With PBEsol, we obtain for InZnVF6 in P312 (treated as non-magnetic) a mean atomic volume of 15.9 A^3/atom.
With TPSS, we obtain for WO2 in Pbca an electronic density of states near the Fermi level (within about 0.4 eV) of 0.346 states/eV per atom.
With PBEsol, we obtain for Sr2PtZn3Ga4 in P-4m2 a lowest optical-branch frequency at the BZ center (negative for an imaginary mode) of 30.97 1/cm.
With PBEsol+U, we obtain for Au2Cu2O3 in I4_1/amd (remark: doubtful) an electronic density of states near the Fermi level (within about 0.4 eV) of 0.116 states/eV per atom and a maximum site-projected spin moment of 0.650 Bohr magnetons.
Calculations on Nb3Cu2Al4 in C2/m with r2SCAN yield a crystallographic density Dx of 6.181 g cm⁻³, a ⟨dNN⟩ of 2.523 Å, a lattice parameter a of 9.418 Å, a b-axis lattice constant of 4.228 Å, a unit-cell edge length c of 7.914 Å and a conventional unit-cell parameter β of 118.9 °.
With PBEsol, we obtain for MgCdHg4S6 in Cm an electron band mass of 0.05 m_e.
With r²SCAN+D3(BJ), we obtain for C2H8INOGe in P-1 (at a pressure of 4.5 GPa) a calculated band gap of 3.32 eV.
With r2SCAN, we obtain for MnNi5Ga4 in P4/mmm a lattice parameter a of 2.906 Å, a unit-cell edge length c of 14.24 Å, a crystallographic density Dx of 8.661 g cm⁻³, a ⟨dNN⟩ of 2.491 Å, a minimum first-shell distance around Ni of 2.475 Å and a longest Ni bond length in the first coordination shell of 2.952 Å.
Calculations on Fe8Pt in I4/mmm (no spin) with r2SCAN yield a crystallographic density Dx of 11.20 g cm⁻³ and a ⟨dNN⟩ of 2.360 Å.
With r2SCAN, we obtain for RbAgC2 in P42/mmc a VRH shear modulus G of 12.03 GPa, an E_Hill of 31.27 GPa, a c11 of 151.9 GPa, a c12 of 4.70 GPa and a c13 of 6.90 GPa.
With PBEsol, we obtain for GdAg2In in P4/mmm (P4/mmm atomic arrangement with 33% mixed pairs) a mean atomic volume of 21.6 A^3/atom. Experimentally, GdAg2In (Fm-3m) has a volume of 21.12 Å³/atom (diffraction).
Calculations on InAl3P3Sb in Pmm2 with rev-vdW-DF2 yield an electron band mass of 0.20 m_e.